DFT results

| Formula | Symmetry | System | Functional | Remark | Result | experiment |
|---|---|---|---|---|---|---|
| PbSiAs2 | R3m | - | DFT-PBE | doubtful: it includes the strain energy of another functional's geometry | formation enthalpy 0.10 eV per atom | - |
| aluminium nitride (AlN) | - | -1.5% axial strain in the [11-20] direction | DFT-PBEsol | - | strain-induced change in total energy 2.444 meV per atom; uniaxial tensile stress (negative in compression) -4.947 GPa | - |
| fluorite-type nickel disilicide | - | 1.5 GPa | RPBE | - | electronic density of states near the Fermi level (within about 0.2 eV) 0.300 states/eV per atom; average electron speed at the Fermi level 6.826 10⁵ m/s | - |
| ordered Ba0.5Ca0.5TiO3 | P4mm | (001) plane strained biaxially by +3%, remaining dimensions unchanged | MACE-MPA-0 (machine-learned potential) | - | strain-induced change in total energy 25.13 meV per atom; mean in-plane normal stress in the tension-positive convention 9.674 GPa | - |
| RhAl3 | Pm-3m | +2% uniaxial strain along [111] | DFT-PBE | - | V/N 14.6 Å3/atom | - |
| Mn-Fe-Pd-Pt compound MnFe3Pd2Pt2 | P4mm | -2.4% axial strain in the [001] direction | PET-OMat-S (machine-learned potential) | - | V/N 14.1 Å3/atom | - |
| cadmium monosulfide (CdS) | Cmcm | cell parameters taken from MnS | HSE03 | - | calculated bandgap energy 1.74 eV | unstrained CdS (wurtzite, P63mc): band gap = 2.58 eV (exciton reflectance) |
| PbSiO4 | I41md | - | PBE+D3(BJ) | - | formation enthalpy -1.51 eV per atom | - |
| tausonite (strontium titanium trioxide) | - | under +1.5% shear between [110] and [001] | CHGNet 0.3.0 (machine-learned potential) | without LO-TO splitting | highest-frequency Γ mode without LO–TO splitting 482 cm⁻¹ | unstrained SrTiO3 (cubic perovskite, Pm-3m): highest zone-centre phonon = 544 cm⁻¹ (single crystal, 300 K, infrared ellipsometry) |
| TiGe2O6 | C2 | +0.75% isotropic strain within the (001) plane | DFT-PBEsol | - | lattice parameter along the a axis 9.577 Å; lattice constant b 5.014 Å; c 5.755 Å; volumetric mass density 3.476 g/cm3; mean nearest-neighbour (NN) spacing 1.753 Å; shortest bond length from Ti to its first coordination sphere 1.802 Å | - |
| BaSrNb2O6 | P4/mmm | - | DFT-r2SCAN | - | formation enthalpy -3.11 eV per atom | - |
| Zn2PCl | P-4m2 | - | BLYP | without LO-TO splitting | highest-frequency Γ mode without LO–TO splitting 338 cm⁻¹ | - |